Calculated properties

Hf1 O6 Ru1 Sr2 in I4/m, tetragonal was studied in revPBE, where its calculated band gap equals 0.00 eV.
As measured, unstrained Ge0.8Si0.2 (diamond, random alloy, Fd-3m) has a band gap of 0.85 eV (300 K). Ge4 Si1 in Imma, orthorhombic (under biaxial strain of -2.25% in the (010) plane) was studied in GFN1-xTB (tight binding), where its calculated band gap equals 0.00 eV.
Experimentally, unstrained MoGe2 (phase not stated) has a band gap of 0 eV (metallic, no gap). Within r²SCAN, tetragonal molybdenum digermanide (+2.4% shear deformation between [100] and [001]) is found to have a calculated band gap of 0.00 eV.
Nb1 Te4 W1 in P-6m2, hexagonal (under biaxial strain of -2% in the (0001) plane) was studied in rev-vdW-DF2, where its calculated band gap equals 0.00 eV.